DFT results

Be4ZnTe5 (I-4m2) by HSE06 => calculated smallest direct gap 2.615 eV, hole mass (harmonic mean over directions) 0.303 m_e
rhombohedral CrW₄NbTiTa (R3̄m), ordering with R3̄m symmetry, 100% of pairs unlike by HSE06 (remark: doubtful: it includes the strain energy of another functional's geometry) => energy relative to the R3m order -0.324 meV/atom
orthorhombic CClN (Pmmn), at a pressure of 1.5 GPa by rVV10 => volume 17.2 Å³/atom; vs measured: CClN (Pmmn) at ambient pressure: volume = 21.63 Å³/atom (diffraction)
cubic Ir₄ScMg (F4̄3m) by PBEsol => bulk modulus 226 GPa
GeH3Cl (Cmc21) by r²SCAN+D3(BJ) => volume 15.9 Å³/atom
monoclinic ordered W₀.₇₅Mo₀.₂₅SeTe (Cm) by r²SCAN+D3(BJ) => shortest distance from Mo to its first shell of neighbours 2.538 Å, longest distance from Mo to its first shell of neighbours 2.713 Å
tetragonal ZnAg₂SiTe₄ (I4̄) by PET-OMat-S+D3(BJ) (machine-learned potential) => volume 29.2 Å³/atom
monoclinic Pt₂Pd₄La₂Si (C2/m) by r2SCAN => volume 18.8 Å³/atom
rhombohedral Sn₄PbS₅ (R3̄m), uniaxial strain ε = +1.2% along [0001] by PBEsol => lattice constant a 4.065 Å, lattice constant c 50.61 Å, density 5.794 g/cm³, mean distance to the nearest neighbour 2.881 Å, shortest distance from Sn to its first shell of neighbours 2.870 Å, longest distance from Sn to its first shell of neighbours 2.881 Å; vs measured: unstrained Sn4PbS5 (montesite): density = 5.66 g/cm³ (natural, massive; species status uncertain)
cubic ZrPt₃O (Pm3̄m) by r2SCAN => volume 15.8 Å³/atom
monoclinic ordered Mg₀.₅Cd₀.₂₅Zn₀.₂₅Te (Cm), uniaxial strain ε = -1% along [001] by TPSSh => calculated band gap 2.22 eV
monoclinic Mg₆S₅Se (C2/m) by r2SCAN => energy of formation -1.64 eV/atom
CO₂-I, at a pressure of 8 GPa by r²SCAN+D3(BJ) (remark: doubtful) => mean electron mass 1.43 m_e
Fe5CoNi2 (I4/mmm), +2% biaxial strain in the (001) plane by MACE-MPA-0 (machine-learned potential) => energy relative to the unstrained cell 4.349 meV/atom, mean in-plane stress, positive in tension 2.754 GPa
hexagonal BaHSeBr (P6₃mc) by r²SCANh => calculated smallest direct gap 4.284 eV
D022 VPt3 (I4/mmm), +1.2% biaxial strain in the (001) plane by PBEsol+DMFT => largest lasting moment of a d shell in the paramagnet 0.610 μB, largest instantaneous moment of a d shell 1.955 μB, mass enhancement of the quasiparticles 1.348
monoclinic Al₆CoWTi (P2) by r2SCAN => mean distance from the Ti site to its 14 nearest neighbours 2.883 Å
orthorhombic Pt₄La₂Mg₃Ca (C222) by MACE-MPA-0 (machine-learned potential) => energy of formation -0.88 eV/atom
orthorhombic ordered HfSn₀.₅Ge₀.₅O₄ (Cmmm), in the unit cell of Hf₂TiGeO₈ by GW (G₀W₀@r²SCAN) => calculated smallest direct gap 4.339 eV
SnPb5S3TeSe2 (Cm) by WC => calculated band gap 0.43 eV
orthorhombic RhLi₂Cs₂O₄ (Immm) by SevenNet-l3i5 (machine-learned potential) (remark: without LO-TO splitting) => top optical phonon 811 cm-1
tetragonal CdBeSe₂ (I4̄2d) by PBEsol => hole mass (harmonic mean over directions) 0.355 m_e, shear modulus (Hill average) 29.20 GPa, Young's modulus (Hill average) 76.10 GPa, elastic constant C11 95.76 GPa, elastic constant C12 53.17 GPa
cubic Ba₂NaO₆At (Fm3̄m) by PBEsol => bulk modulus 80 GPa
PbSiP2 (P3m1), -4.5% biaxial strain in the (0001) plane by LDA => density of states within about 0.2 eV of the Fermi level 0.318 states/eV per atom, mean Fermi velocity 3.556 10⁵ m/s